Simulation summary

compound, symmetry, functional, PBEsol volume at 300 K including vibrational effects [A^3/atom], experiment
B2 nickel monoaluminide, Pm3̄m, "PBEsol, at 300 K with vibrations", 11.88, volume = 11.96 Å³/atom (diffraction)
ScSbO₄, I4̄m2, "PBEsol, at 300 K with vibrations", 13.45, -